First-principles data

Measurements on Pt2V (Immm) find a = 2.724 Å (X-ray powder diffraction, on the paper's own axes). According to DFT (PBEsol), MoPt2-type Pt₂V has a cell length a of 2.711 Å, a unit-cell parameter b of 3.780 Å, a c of 8.302 Å, a calculated density of 17.22 g cm⁻³ and a mean nearest-neighbour (NN) spacing of 2.673 Å. At the r2SCAN meta-GGA level, CdHg4Se2Te3 [C2/m] (at 1.5 GPa) shows a cell length a of 13.86 Å, a unit-cell parameter b of 4.138 Å, a c of 10.27 Å, a calculated density of 9.299 g cm⁻³, a mean nearest-neighbour (NN) spacing of 2.883 Å and a minimum distance from Cd to its nearest neighbors of 2.902 Å.